First-principles data

MACE-MPA-0 (machine-learned potential) run on ordered Al1.5Ga0.5S3 [#146] finished: volume = 17.9 Å^3/atom
PBEsol+D3(BJ) run on ordered Sn0.5Si0.5O2 [#187] (remark: doubtful: it includes the strain energy of another functional's geometry) finished: E_f = -1.96 eV per atom
GLLB-SC run on Pb3HfZrTiO9 [#156], +1% (0001) biaxial strain finished: hole effective mass mh* harmonically averaged over directions = 0.847 m_e
DFT-PBEsol run on PbSrHf2O6 [P4/mmm] (remark: doubtful) finished: hole effective mass mh* harmonically averaged over directions = 0.532 m_e
DFT-r2SCAN run on TiV3O8 (titanium vanadium oxide) [#8], -1.2% (001) biaxial strain finished: magnetic moment = 0.25 μB per atom
DFT-r2SCAN run on BaSnZrNbO6 [#99] finished: calculated energy gap = 0.00 eV
DFT-PBEsol run on Zn5S4Se [R3m], +0.5% uniaxial strain along [1-100] finished: hole effective mass mh* harmonically averaged over directions = 0.388 m_e, strain energy Es = 0.074 meV/atom, uniaxial stress σ (positive in tension) = 0.625 GPa
DFT-PBE run on BiRuO3 (bismuth ruthenium oxide) [#161], -3% (0001) biaxial strain finished: volume = 12.5 Å^3/atom
DFT-r2SCAN run on InGaO3 (indium gallium oxide) [#161], +1.6% (0001) biaxial strain finished: strain energy Es = 7.227 meV/atom, mean in-plane normal stress in the tension-positive convention = 6.478 GPa
DFT-PBEsol run on intermetallic MgPd6Au [#123], +1.5% (110) biaxial strain finished: out-of-plane strain normal to (110) = -1.333 %
r²SCAN+D3(BJ) run on Cs2SiF6 (cesium silicofluoride) [#225], under uniaxial strain of -2% in the [111] direction finished: volume = 19.0 Å^3/atom [measured: unstrained Cs2SiF6 (Fm-3m): volume = 19.52 Å³/atom (diffraction)]
DFT-PBEsol run on fcc iridium finished: unit cell dimension a = 3.828 Å, density ρ = 22.75 g/cm^3, mean nearest-neighbour distance = 2.707 Å [measured: a = 3.84 Å (fcc, 298 K), density = 22.5 g/cm³ (cubic)]
MACE-MPA-0 (machine-learned potential) run on B2 LaHg finished: volume = 30.1 Å^3/atom [measured: volume = 28.85 Å³/atom (diffraction)]
DFT (LDA) run on TiSiC2 [P3m1] finished: volume = 11.3 Å^3/atom
WC run on Pb8S6SeTe [R-3m] (remark: doubtful) finished: conduction-band effective mass = 0.13 m_e
LDA+U run on Co3Sn2S2 (cobalt tin sulfide) [#166], treated as non-magnetic finished: volume = 14.3 Å^3/atom [measured: Co3Sn2S2 (R-3m): volume = 15.54 Å³/atom (diffraction)]
DFT-PBEsol run on ordered Mg0.4Zn0.6O [#44], +2.4% (010) biaxial strain finished: unit cell dimension a = 3.310 Å, lattice parameter b = 15.76 Å, unit cell dimension c = 4.668 Å, density ρ = 4.430 g/cm^3, mean nearest-neighbour distance = 1.985 Å, shortest center-to-vertex distance in the Zn coordination polyhedron = 1.979 Å
DFT-PBE run on Ce2CoZrO6 (cerium cobalt zirconium oxide) [#225] finished: E_f = -2.62 eV per atom
rev-vdW-DF2 run on In2GaN3 (indium gallium nitride) [#44] finished: volume = 14.6 Å^3/atom
GW (G0W0 from LDA) run on CdI2-type stannic selenide, under biaxial strain of +2% in the (0001) plane, other dimensions fixed finished: calculated direct band gap = 0.809 eV [measured: unstrained SnSe2 (CdI2 type, P-3m1): smallest direct gap = 1.97 eV (single crystal, 77 K, allowed direct transitions, optical absorption edge)]
DFT-PBE run on NaCa2LaTi4O12 [#111] finished: minimum optical phonon frequency ω_min at the Γ point (imaginary modes negative) = -153.4 cm-1
PBE+U run on NaMn2BiO4 [P4/nmm] finished: largest local magnetic moment (spin contribution) = 4.530 Bohr magnetons
PET-MAD-S 1.6+D3(BJ) (machine-learned potential) run on ScInAlN3 (scandium indium aluminum nitride) [#8] finished: volume = 10.7 Å^3/atom
DFT-PBEsol run on Pb2TiSnO6 (lead titanium tin oxide) [#123], 5 GPa finished: unit cell dimension a = 3.974 Å, unit cell dimension c = 7.899 Å, density ρ = 9.013 g/cm^3, mean nearest-neighbour distance = 2.114 Å, shortest center-to-vertex distance in the Ti coordination polyhedron = 1.902 Å, longest Ti bond length in the first coordination shell = 1.987 Å